TiSiO₄ [C2, no. 5], +4.5% strain applied along the [001] axis by r2SCAN meta-GGA => a 8.992 Å, cell parameter along the b axis 5.189 Å, c-axis lattice parameter 9.462 Å, ρ 2.105 g/cc, mean nearest-neighbour (NN) spacing 1.695 Å, shortest Si–neighbor distance in the first coordination shell 1.614 Å
ordered Hf₀.₅Zr₀.₅S₂ [I4̄m2, no. 119] by rev-vdW-DF2 (remark: without LO-TO splitting) => highest phonon wavenumber at q = 0 (without LO–TO splitting) 327 cm-1
ordered In₀.₂₅Al₀.₇₅P₀.₅As₀.₅ [Pmm2, no. 25], +3% (010) biaxial strain, out-of-plane dimension fixed by GW (G0W0 from PBE) => theoretical VBM–CBM gap 1.72 eV
rock-salt InN [Fm-3m] by DFT (PBEsol) => bulk modulus K 182 GPa; vs lab value: bulk modulus 170 GPa (rocksalt)
Ca₂TaSnO₆ [P4/mmm, no. 123] by SevenNet-l3i5 (machine-learned potential) => elastic stiffness c44 33.99 GPa, Voigt-Reuss-Hill Poisson ratio ν_VRH 0.320, isotropic aggregate VP 5.953 km s⁻¹, transverse elastic wave velocity in the polycrystal 3.061 km s⁻¹, elastic-constant Debye temperature TD 428.9 K
Rb4ZrPtBr12 [P-3m1] by DFT (PBEsol) => atomic volume 33.1 Å^3/atom
KInSe₂ [I4̄2d, no. 122] by HSE06@PBE => theoretical VBM–CBM gap 2.12 eV; vs lab value: KInSe2 (C2/c): optical gap 2.71 eV (at an unstated temperature, from a Tauc plot of absorption, on a film)
rhombohedral KNbO₃ by r2SCAN meta-GGA (remark: without LO-TO splitting) => highest phonon wavenumber at q = 0 (without LO–TO splitting) 592 cm-1; vs lab value: highest zone-centre phonon 600 cm⁻¹ (A1(TO) frequency)